DFT results

* layered Li2MnO3 in C2/m, -3% biaxial strain in the (001) plane: DFT (LDA) computed energy gap 1.47 eV; vs experiment: unstrained Li2MnO3 (C2/m): band gap 2.17 eV (powder, diffuse reflectance)
* Mg7ZnO8 in P2/m, +1.2% shear strain between [100] and [010]: rigid-ion Morse (force field) strain-induced change in total energy 0.439 meV atom⁻¹, shear stress 1.237 GPa
* LaLuAl2O6 in Imm2: MACE-MPA-0 (machine-learned potential) lowest q = 0 optical phonon frequency ν_opt (minus sign if imaginary) -53.24 cm-1
* Cd3Zn3C2Te2 in Cmm2, #35: DFT-PBE lattice parameter along the a axis 7.224 Å, unit-cell parameter b 8.286 Å, c 6.878 Å, D_calc 6.555 g/cm^3, average nearest-neighbor distance ⟨dNN⟩ 2.305 Å
* H2ZrTeO6 in R-3, #148, external pressure of 16 GPa: DFT-PBE effective mass of electrons 1.05 m0
* PbTiO3 in Amm2, #38, ε_biax = -2% in the (100) plane: DFT-PBE longest Pb–X distance (X = first-shell neighbor) 2.629 Å, perpendicular strain ε⊥ along the (100) normal 1.536 %
* GaAl5Sb3As3 in Pm, #6: DFT-PBEsol shortest Ga nearest-neighbour distance 2.508 Å, longest Ga–X distance (X = first-shell neighbor) 2.617 Å
* MoTaCSi in R3m: DFT (LDA) DOS within ~0.2 eV of EF 0.778 states/eV per atom, ⟨vF⟩ 3.852 10⁵ m/s